DFT results

We ran MACE-MPA-0 (machine-learned potential) on rubidium cadmium bromide (RbCdBr3) (space group Pm-3m, #221) and found that its volume is 35.2 Å³/atom.
We ran PET-OMAD-S (machine-learned potential) on ordered Ba0.25Sr0.75Ag2As2 (space group I4/mmm, #139) and found that its volume is 21.8 Å³/atom.
We ran SevenNet-0 (machine-learned potential) on cobalt nickel arsenide (CoNiAs2) (space group Pnnm, #58) and found that its volume is 14.0 Å³/atom.
We ran DFT-PBE on CsCl-type RuAl and found that its volume is 13.6 Å³/atom. Experimentally, it has a volume of 13.39 Å³/atom (diffraction).
When zinc-blende SiGe (space group F-43m) is calculated with Tersoff (force field), the volume is 21.3 Å³/atom.
When AlBN2 (space group R3m, #160) is calculated with DFT-r2SCAN, the volume is 8.2 Å³/atom.
When GeSi2O6 (space group C2/c, #15) is calculated with DFT-PBE, the volume is 11.3 Å³/atom.
We ran PET-OMat-S (machine-learned potential) on diamond cubic silicon and found that its volume is 20.4 Å³/atom. Experiment gives it a volume of 20.02 Å³/atom (298 K, diffraction).